{"formula": "VRuCoGa", "sg": "P4mm", "xc": "HSEsol", "magnetic moment [μB per atom]": 0.29, "experiment": "VRuCoGa (alloy, Pm-3m): saturation moment per atom 0.21 μB (5 K, VSM magnetisation isotherm up to 40 kOe)"}
{"formula": "(010) Li2PbO3 surface", "sg": "C2/c, monoclinic", "case": "13.9 Å thin film", "xc": "r2SCAN meta-GGA", "electron affinity [eV]": 4.10}
{"formula": "In4Ga4Se7Te", "sg": "P1", "case": "Cd substituting for In (site 1 of 4), 1 in 8", "xc": "rev-vdW-DF2", "remark": "doubtful: it includes the strain energy of another functional's geometry", "substitution energy [eV]": 0.65}
{"formula": "Sc2Co2Zn", "sg": "Immm, orthorhombic", "xc": "r²SCAN+rVV10", "calculated band gap [eV]": 0.00}
{"formula": "Y5PdCu4", "sg": "P4/mmm, tetragonal", "xc": "HSE06 hybrid DFT", "remark": "doubtful: it includes the strain energy of another functional's geometry", "formation energy [eV per atom]": -0.41}
{"formula": "PtNiCu3", "sg": "Imm2", "case": "(010) surface, 3.5 Å film", "xc": "PBEsol+SOC", "magnetic moment [μB per atom]": 0.10}
{"formula": "Ir5CoAl4", "sg": "P4/mmm", "case": "(110) surface, 4.2 Å film", "xc": "GGA-PBEsol", "density of states within about 0.2 eV of the Fermi level [states/eV per atom]": 0.927, "spin polarisation near the Fermi level [%]": -21.52, "largest spin moment on one atom [μB]": 1.751}
{"formula": "(110) YScRuAg surface", "sg": "P4mm, tetragonal", "case": "4.7 Å thin film", "xc": "HSE06 hybrid DFT", "density of states within about 0.2 eV of the Fermi level [states/eV per atom]": 0.584}